DFT-r2SCAN run on Y0.5Sc0.5AlO3 in Pnma, orthorhombic, randomly mixed alloy finished: V/N = 9.8 Å³ per atom
DFT-r2SCAN run on Ti4ScBa5O15 in Cm, monoclinic finished: V/N = 13.3 Å³ per atom
r²SCAN+rVV10 run on Bi2Te1.867Se1.133 in R-3m, random alloy finished: V/N = 32.9 Å³ per atom
r²SCAN+rVV10 run on PtAg2Br8 in C2/m, monoclinic finished: V/N = 31.1 Å³ per atom
DFT-r2SCAN run on IrSb0.75As2.25 in Im-3, cubic, randomly mixed alloy finished: V/N = 20.8 Å³ per atom
r²SCAN+rVV10 run on Td-IrTaTe4 finished: V/N = 26.7 Å³ per atom
r²SCAN+rVV10 run on SiTe in C2, monoclinic finished: V/N = 30.8 Å³ per atom
r²SCAN+rVV10 run on TaNS in R-3m, rhombohedral finished: V/N = 15.5 Å³ per atom
r²SCAN+rVV10 run on TlTeF5 in Pnma, orthorhombic finished: V/N = 16.7 Å³ per atom; vs measured: volume 17.93 Å³/atom (diffraction)
r²SCAN+rVV10 run on CdTe0.75S0.25 in P63mc, hexagonal, randomly mixed alloy finished: V/N = 31.9 Å³ per atom
r²SCAN+rVV10 run on BiAs in R3m, rhombohedral finished: V/N = 27.9 Å³ per atom
r²SCAN+rVV10 run on C12H10O2PbS2 in P21/c finished: V/N = 10.6 Å³ per atom
DFT-r2SCAN run on Hf0.25Al0.75B2 in P6/mmm, hexagonal, randomly mixed alloy finished: V/N = 8.9 Å³ per atom
DFT-r2SCAN run on La1.25Gd0.75CuO4 in I4/mmm, tetragonal, randomly mixed alloy finished: V/N = 13.8 Å³ per atom
DFT-r2SCAN run on NiHf2P in P21/m, monoclinic finished: V/N = 16.1 Å³ per atom
DFT-r2SCAN run on Nb0.75Ta2.25Sn in Pm-3n, cubic, randomly mixed alloy finished: V/N = 18.6 Å³ per atom
DFT-r2SCAN run on Mo0.524W0.476Si2 in I4/mmm, tetragonal, randomly mixed alloy finished: V/N = 13.4 Å³ per atom
DFT-r2SCAN run on Pb0.381Ba0.619TiO3 in P4mm, tetragonal, randomly mixed alloy finished: V/N = 13.0 Å³ per atom
DFT-r2SCAN run on Zn2V0.5P1.5O7 in C2/m, monoclinic, randomly mixed alloy (remark: The cell didn't keep the structure that is given, since its atoms lie 0.31 Å (rms) from their sites, so its values are those of a distorted form) finished: V/N = 11.4 Å³ per atom
r²SCAN+rVV10 run on beta-V2O5 finished: V/N = 11.1 Å³ per atom; vs measured: V2O5 (Pmmn): volume 12.91 Å³/atom (diffraction)
DFT-r2SCAN run on Zr5ZnSn1.5Sb1.5 in P63/mcm, hexagonal, randomly mixed alloy finished: V/N = 21.1 Å³ per atom
r²SCAN+rVV10 run on InIrBa2 in Cm, monoclinic finished: V/N = 39.5 Å³ per atom
DFT-r2SCAN run on Nb13CuO33 in C2/m, monoclinic finished: V/N = 14.2 Å³ per atom; vs measured: volume 14.04 Å³/atom (294 K, diffraction)
DFT-r2SCAN run on BaTeO3 in P21/m, monoclinic finished: V/N = 18.8 Å³ per atom; vs measured: volume 18.76 Å³/atom (diffraction)
DFT-r2SCAN run on Ti0.5Zr0.5Si in Pnma, orthorhombic, randomly mixed alloy finished: V/N = 16.3 Å³ per atom
r²SCAN+U run on BiAl0.5Fe0.5O3 in R3c, rhombohedral, randomly mixed alloy finished: V/N = 11.9 Å³ per atom
DFT-r2SCAN run on Cu2BaP4 in Fddd, orthorhombic finished: V/N = 18.8 Å³ per atom
DFT-r2SCAN run on Pd2HoGe2 in I4/mmm, tetragonal finished: V/N = 18.0 Å³ per atom; vs measured: volume 17.78 Å³/atom (diffraction)
r²SCAN+rVV10 run on ScTeI in Pmmn finished: V/N = 33.6 Å³ per atom
r²SCAN+rVV10 run on Mg0.375Cd0.625GeAs2 in I-42d, tetragonal, randomly mixed alloy finished: V/N = 24.7 Å³ per atom
DFT-r2SCAN run on chalcopyrite GaAgSe2 finished: V/N = 24.9 Å³ per atom; vs measured: volume 24.26 Å³/atom (diffraction)
r²SCAN+rVV10 run on NbSe2ICl in P-1, triclinic finished: V/N = 26.8 Å³ per atom